[PBE0] indium phosphide (P63mc, #186), in the InAs lattice: calculated energy gap = 1.48 eV [lab value: InP (P63mc): band gap = 1.42 eV (nanostructure, 300 K, photoluminescence)]
[GGA-PBEsol] RuFe3C4 (R3): calculated energy gap = 0.21 eV
[GGA-PBEsol] GeSi9 (I-4, #82): calculated energy gap = 0.51 eV
[B3PW91] SiGe (Imm2, #44), +2% isotropic strain within the (001) plane (remark: doubtful: the step to a band edge, which was taken from another method's bands, may not hold here): calculated energy gap = 1.02 eV [lab value: Si0.5Ge0.5 (alloy, amorphous): optical gap = 1.43 eV (film, hydrogenated a-Si,Ge:H, about 50 at.% Ge, magnetron sputtered, Tauc plot)]
[GW (G0W0@PBEsol)] BAl3N4 (P3m1, #156): calculated energy gap = 5.69 eV
[TPSS] SrLiSn (P63/mmc, #194), (0001) biaxial strain, ε∥ = +1.5%, ε⊥ = 0: calculated energy gap = 0.00 eV
[HSE] OsSbSe (P21/c, #14): calculated energy gap = 1.85 eV
[HSE06@PBE] InGaAlN3 (Cc): calculated energy gap = 2.89 eV